DFT results

PdNiSi2 (P21/m, monoclinic), +4.5% biaxial strain in the (001) plane | PET-OMat-S (machine-learned potential) | energy relative to the unstrained cell 29.85 meV/atom | mean in-plane stress, positive in tension 7.344 GPa
CdMgTe2 (P3m1), +1.6% biaxial strain in the (0001) plane | GGA-PBEsol | energy relative to the unstrained cell 3.337 meV/atom | mean in-plane stress, positive in tension 1.028 GPa
layered Li2MnO3 (C2/m, monoclinic), +0.8% uniaxial strain along [010] | LDA | calculated smallest direct gap 1.497 eV [expt.: unstrained Li2MnO3 (C2/m): optical gap 2.03 eV (roughly, at an unstated temperature, from the optical absorption edge)]
Sc2GaAlO6 (Cm, monoclinic), on the lattice of In2GaAlO6 | B3LYP | calculated smallest direct gap 4.835 eV
zinc-blende germanium carbide, -0.75% biaxial strain in the (110) plane | GLLB-SC | mean electron effective mass 0.33 electron masses
Si5GeN8 (Pm, monoclinic), +2% biaxial strain in the (001) plane | GGA-PBE | mean electron effective mass 0.45 electron masses
Ti2NbMoS8 (C2/m, monoclinic), +1% biaxial strain in the (100) plane | CHGNet 0.3.0 (machine-learned potential) | energy relative to the unstrained cell 0.837 meV/atom | mean in-plane stress, positive in tension 0.732 GPa
NbTi3O8 (Pmm2, orthorhombic), +1.2% biaxial strain in the (010) plane | r²SCAN | longest distance from Ti to its first shell of neighbours 2.039 Å | strain normal to the (010) plane -1.301 %
Bi2RuFeO6 (R3, rhombohedral), +2.4% biaxial strain in the (0001) plane | GGA-PBE (remark: not the ground state; doubtful) | spin polarisation near the Fermi level 30.39 %
CoPtPdMn (Pmmm, orthorhombic) | PET-OMat-S (machine-learned potential) (remark: not the ground state) | formation energy -0.17 eV per atom
Sn7Se6Te (C2/m, monoclinic) | PET-OMat-S (machine-learned potential) | shear modulus (Hill average) 21.39 GPa | Young's modulus (Hill average) 55.08 GPa | Poisson's ratio (Hill average) 0.287 | longitudinal speed of sound in a polycrystal 3.466 km/s | transverse speed of sound in a polycrystal 1.893 km/s | elastic Debye temperature 205.9 K
In6Ga2Te3Se5 (Pm, monoclinic) | MACE-MPA-0+D3(BJ) (machine-learned potential) | bulk modulus 26 GPa
Sn2Se3S (Cm) | SevenNet-l3i5+D3(BJ) (machine-learned potential) | shear modulus (Hill average) 15.88 GPa | Young's modulus (Hill average) 40.47 GPa | Poisson's ratio (Hill average) 0.274
B4PAsSb2 (P3m1, trigonal) | GGA-PBEsol | shear modulus (Hill average) 105.5 GPa | Young's modulus (Hill average) 246.8 GPa | elastic constant C11 276.0 GPa | elastic constant C12 54.74 GPa | elastic constant C13 31.43 GPa
Cs2CuBiI6 (P4/mmm, tetragonal) | GGA-PBEsol (remark: doubtful) | density of states within about 0.2 eV of the Fermi level 0.202 states/eV per atom
chalcopyrite LiGaTe2 (I-42d) | GGA-PBEsol | elastic constant C13 25.83 GPa | elastic constant C33 41.68 GPa | elastic constant C44 18.65 GPa | Poisson's ratio (Hill average) 0.313 | longitudinal speed of sound in a polycrystal 3.136 km/s | transverse speed of sound in a polycrystal 1.636 km/s
Na3Co3GeO8 (P2/m, monoclinic) | PBEsol+U | mean electron effective mass 1.04 electron masses
SiGe (P-6m2, hexagonal), -1.5% biaxial strain in the (10-10) plane, other dimensions held | GW (G₀W₀@PBE) | calculated smallest direct gap 1.055 eV
LuAlTa2O8 (P2, monoclinic) | SevenNet-l3i5 (machine-learned potential) | bulk modulus 184 GPa
CdZnSi2O6 (R3), +3% biaxial strain in the (0001) plane | PET-OMat-S (machine-learned potential) | volume 11.1 Å³ per atom
zinc silicon nitride (R3m, rhombohedral), +1.5% biaxial strain in the (0001) plane | GGA-PBE | volume 11.0 Å³ per atom
ZrMo2S6, 2D sheet | GGA-PBEsol | mean distance to the nearest neighbour 2.429 Å | height between the outermost atoms 3.329 Å | lattice constant a 3.271 Å | lattice constant b 17.18 Å | mean distance from the Mo site to its 6 nearest neighbours 2.439 Å
SnSi7 (P3m1, trigonal), on the lattice of GeSi7 | LDA | calculated band gap 0.00 eV
ScTaSb2Cl2 (P2/m, monoclinic), on the lattice of ScTaBi2Cl2 | rev-vdW-DF2 | density of states within about 0.2 eV of the Fermi level 0.396 states/eV per atom
PbGeSi2O8 (P3m1) | r²SCAN | mean electron effective mass 0.61 electron masses
Mn6AlSi (Pm-3) | SevenNet-l3i5 (machine-learned potential) (remark: without LO-TO splitting) | highest zone-center phonon frequency 378 cm⁻¹
HfV (P-6m2, hexagonal) | GGA-PBEsol | density 10.66 g/cm³ | mean distance to the nearest neighbour 2.848 Å | lattice constant a 3.030 Å | lattice constant c 4.496 Å | mean distance from the Hf site to its 12 nearest neighbours 2.939 Å
A15 trimolybdenum silicide | GGA-PBEsol | volume 14.3 Å³ per atom [expt.: volume 14.58 Å³/atom (diffraction)]
CoCu3 (Cmmm, orthorhombic) | MS2 (remark: doubtful: it includes the strain energy of another functional's geometry) | formation energy 0.06 eV per atom
Ta5NbN6 (Imm2, orthorhombic), +0.8% biaxial strain in the (001) plane | GGA-PBE | lattice constant a 5.886 Å | lattice constant b 9.135 Å | lattice constant c 5.204 Å | density 12.84 g/cm³ | mean distance to the nearest neighbour 2.098 Å | shortest distance from Nb to its first shell of neighbours 2.058 Å
ZrPtSn (F-43m) | GW (G₀W₀@PBE) | calculated band gap 1.27 eV
NaSmS2 (P4/mmm, tetragonal), -0.8% biaxial strain in the (001) plane | GGA-PBE | calculated band gap 0.00 eV